Simulation summary

BEEF-vdW predicts that Ca1 Li2 O4 Ti1 in I-42m has an atomic volume of 11.7 Å³ per atom. r²SCAN+D3(BJ) predicts that C5 N4 in R3c (P = 0.5 GPa) has an atomic volume of 13.5 Å³ per atom. In experiments on Cl2 Hg3 Te2 (I213), the volume is 29.01 Å³/atom (diffraction). PBEsol gives Cl2 Hg3 Te2 in I2₁3 an atomic volume of 29.0 Å³ per atom. r2SCAN predicts that C3 Ga2 Sc1 Zr6 in C2/m has an atomic volume of 17.4 Å³ per atom.